Formula & Space group & lab value & Method & Result \\
\hline
ThIr2Ge2 & I4/mmm, #139 & - & r2SCAN & net spin moment 0.00 Bohr magnetons per atom \\
CdTaS2 & P63/mmc, #194 & - & r2SCAN & minimum plasma energy over polarizations 2.45 eV; solar absorptivity of a planar surface 55 %; visible light transmittance of a film 200 nm thick 3 % \\
Sr3SiO & Pnma & volume = 25.54 Å³/atom (diffraction) & HSE06 & atomic volume 25.6 Å³/atom \\
Tm2PdSi3 & P6/mmm & - & r2SCAN & atomic volume 18.7 Å³/atom \\